DFT results

When CuFeSe2 [P-42m] is calculated with BLYP, the spin moment at the Fe site is 2.90 Bohr magnetons.
When TbPO4 [I41/amd] is calculated with PBEsol (remark: of the electrons alone, at long wavelengths), the optical refractive index is 1.83 and the birefringence magnitude is 0.111. In experiments on TbPO4 (I41/amd), the refractive index is 1.866 (at 589 nm, along c).
When Cs2ZnGe3Se8 [P2_12_12_1, no. 19] is calculated with r2SCAN, the a-axis lattice constant is 7.634 Å, the unit-cell parameter b is 13.046 Å and the lattice parameter c is 17.853 Å. Experimentally, it has a = 7.576, b = 12.619, c = 17.654 Å (293 K, diffraction, on the paper's own axes).
When cubic strontium fluoride [Fm-3m, no. 225] is calculated with revPBE+D3, the formation energy from the elements is -3.9 eV per atom. When it is measured, the formation enthalpy is -1215 kJ/mol (298 K).
We ran r2SCAN0, Reuss's bound, as under hydrostatic pressure on Tl2SeO4 [Pnma] (remark: it relaxed far from the starting structure) and found that its bulk modulus K is 20 GPa.
We ran TASK on ZnSb2O6 [P42/mnm] (on the r2SCAN structure) and found that its calculated VBM–CBM gap is 2.1 eV. As measured, it has an optical gap of 3.38 eV (the weak onset of a forbidden direct transition, at an unstated temperature, from a Tauc plot, on a single crystal).
When chalcopyrite copper iron sulfide is calculated with B3LYP, the Debye temp. is 329 K. When it is measured, the Debye temperature is 319 K (tetragonal chalcopyrite, ceramic, 300 K, from elastic constants, derived from ultrasonic sound velocities).
We ran HSE06 on delta-niobium nitride and found that its bulk modulus K is 347 GPa. When it is measured, the bulk modulus is 292 GPa (single crystal, from measured single-crystal elastic constants).
We ran HSE06 on tetragonal scheelite bismuth vanadate [I4_1/a, no. 88] and found that its a-axis lattice constant is 5.109 Å and its lattice parameter c is 11.635 Å. In experiments on it, a = 5.147, c = 11.722 Å (tetragonal scheelite type).
When antifluorite lithium telluride [Fm-3m, no. 225] is calculated with PET-MAD (a learned potential that was trained on r2SCAN), at its own relaxed structure and not DFT's, the formation energy from the elements is -1.2 eV per atom. As measured, it has a formation enthalpy of -355.64 kJ/mol (298.15 K).
We ran PBE on vacancy-ordered double perovskite rubidium hexabromotellurate and found that its average volume per atom is 38 Å^3/atom.
When monazite-type samarium phosphate is calculated with PBEsol, the a-axis lattice constant is 6.321 Å, the unit-cell parameter b is 6.881 Å, the lattice parameter c is 8.013 Å and the unit-cell angle β is 125.93 °. Measurements on SmPO4 (P21/c) find b = 6.888 Å (diffraction, on the paper's own axes).
When B2 YRh [Pm-3m] is calculated with LDA, the spin moment at the Rh site is 0.00 Bohr magnetons.
When 9R-barium ruthenate is calculated with rev-vdW-DF2, the spin moment at the Ru site is 0.27 Bohr magnetons.
When MgCu2-type lanthanum dialuminide is calculated with r2SCAN0, the aggregate shear modulus is 49.5 GPa, the isotropic Young's modulus is 121 GPa, the isotropic Poisson ratio ν is 0.220, the elastic modulus C11 is 156 GPa, the elastic modulus C12 is 29.9 GPa and the elastic modulus C13 is 29.9 GPa. In experiments on it, the C11 is 144 GPa.
We ran rVV10 on Eu3In2P4 [Pnnm, no. 58] and found that its formation energy from the elements is -0.9 eV per atom.